Calculated properties

r2SCAN with spin-orbit coupling run on ordered KW₁.₅Mo₁.₅Se₃ (space group P-6, no. 174) finished: r2SCAN spin splitting at the valence band maximum = 4 meV, CB-edge spin splitting Δc from r2SCAN = 7 meV, valence-band-edge valley splitting calculated with r²SCAN = 4 meV
DFT-r2SCAN run on GdZnBr4Cl (space group P4/n) finished: ΔHf = -1.7 eV per atom
DFT-HSE06 run on Cs2 H1 Na1 (space group R-3m, no. 166) finished: calculated energy gap = 0.0 eV
r2SCAN+U run on Ca1 F5 Mn1 (space group C2/c, no. 15) finished: average volume per atom = 14 A^3/atom [experiment: Ca1 F5 Mn1 (P2/c): volume = 14.28 Å³/atom (293 K, diffraction)]
DFT-r2SCAN run on Ba2Sr2Fe3O8 (space group I4/mmm) finished: D_calc = 5.69 g/cm^3, energy relative to the most stable decomposition products = 17 meV atom⁻¹, E_coh = 5.37 eV per atom
DFT-r2SCAN run on Fe9 Mn2 Pt3 Ti10 (space group P4/mmm, no. 123) finished: average volume per atom = 13 A^3/atom
DFT-r2SCAN run on Be1 C1 Y1 (space group P6₃/mmc, no. 194) finished: net magnetic moment μ = 0.0 μ_B/atom
DFT-r2SCAN run on FeCrO4(OH) (space group P-1) finished: calculated energy gap = 1.3 eV
DFT-r2SCAN run on Li1 Mg1 Nb1 O4 V1 (space group Pnma, no. 62) finished: net magnetic moment μ = 0.0 μ_B/atom
DFT-PBE run on distrontium silicide (space group P4/nmm, no. 129) finished: ΔHf = -0.3 eV per atom [experiment: Sr2Si (Pnma): formation enthalpy = -119.1 kJ/mol, or -0.4115 eV/atom (powder, 298 K, Knudsen effusion mass spectrometry and weight loss)]
r2SCAN+rVV10 run on F4 O2 V3 (space group C2, no. 5) finished: highest magnetic moment on any atom = 1.86 μ_B, saturation magnetization = 0.81 T, abs((N_↑ − N_↓)/(N_↑ + N_↓)) at EF = 100 %, E(lowest non-FM order) − E(FM) = 59 meV per magnetic atom
r2SCAN+U run on F11 Fe2 Rb7 (space group C2/m, no. 12) finished: D_calc = 3.95 g/cm^3, energy relative to the most stable decomposition products = 56 meV atom⁻¹
r2SCAN+rVV10 run on CaTcO3 (space group Pnma) finished: average volume per atom = 11 A^3/atom [experiment: volume = 11.56 Å³/atom (293 K, diffraction)]
DFT-r2SCAN run on Br1 Cl2 Sc2 (space group C2/m, no. 12) finished: average volume per atom = 26 A^3/atom
DFT-HSE06 run on I1 La1 Te1 (space group Pmmn, no. 59) finished: calculated lowest direct bandgap = 2.58 eV, calculated fundamental gap including spin–orbit effects = 2.31 eV
r2SCAN+U run on As1 Mn2 O5 (space group C2/c, no. 15) (remark: the magnetic order is undecided) finished: net magnetic moment μ = 0.1 μ_B/atom
r2SCANh run on manganese dioxide (space group Fd-3m, no. 227) finished: calculated energy gap = 3.3 eV [experiment: MnO2 (pyrolusite, P42/mnm): band gap = 0.25 eV]
r2SCAN+U+rVV10 run on Br2 Cl4 Fe1 Mo1 (space group C2/c, no. 15) finished: D_calc = 3.71 g/cm^3, energy relative to the most stable decomposition products = 3 meV atom⁻¹
DFT-r2SCAN run on Eu2RuGe (space group Amm2) finished: net magnetic moment μ = 3.5 μ_B/atom
DFT-HSE06 run on kesterite copper zinc silicon selenide finished: ΔHf = -0.6 eV per atom
DFT-r2SCAN run on La2MoO6 (space group P31m) finished: average volume per atom = 17 A^3/atom [experiment: La2MoO6 (I-42m): volume = 14.85 Å³/atom (diffraction)]
DFT-PBE run on alpha-gallium orthophosphate (space group P3₁21, no. 152) finished: average volume per atom = 14 A^3/atom [experiment: volume = 12.60 Å³/atom (173 K, diffraction)]
DFT-PBE run on Al7 Sc2 (space group C2/m, no. 12) finished: average volume per atom = 18 A^3/atom
DFT-r2SCAN run on Al1 Cs2 F6 Tl1 (space group Fm-3m, no. 225) finished: D_calc = 5.49 g/cm^3, energy relative to the most stable decomposition products = -24 meV atom⁻¹, E_coh = 4.44 eV per atom